{"formula": "tetragonal CsKAu2S4", "sg": "P4/mbm", "xc": "DFT (r2SCAN)", "computed band gap [eV]": 1.30}
{"formula": "hexagonal KHg2", "sg": "P6_222", "case": "ISPIN = 1", "xc": "DFT (r2SCAN)", "volume [Å³/atom]": 31.7, "experimental value": "KHg2 (Imma): volume = 30.55 Å³/atom (diffraction)"}
{"formula": "orthorhombic SiCH5Br", "sg": "Cmc2_1", "xc": "r²SCAN+D4", "volume [Å³/atom]": 15.4}
{"formula": "rhombohedral CuFeF6", "sg": "R-3", "xc": "hybrid DFT (HSE06)", "computed band gap [eV]": 3.00}
{"formula": "orthorhombic Cs2Mn3Te4", "sg": "Ibam", "xc": "DFT (r2SCAN)", "computed least direct gap [eV]": 2.09}
{"formula": "zinc-blende magnesium sulfide", "xc": "DFT (r2SCAN)", "density [g/cm³]": 2.06, "experimental value": "MgS (cubic, Fm-3m): density = 2.68 g/cm³ (298 K)"}
{"formula": "tetragonal Tl2MgSnSe4", "sg": "I-42m", "xc": "r²SCAN+rVV10", "volume [Å³/atom]": 27.5}
{"formula": "tetragonal NaCaN", "sg": "P4_2/mmc", "xc": "DFT (r2SCAN)", "energy of formation [eV/atom]": -0.25}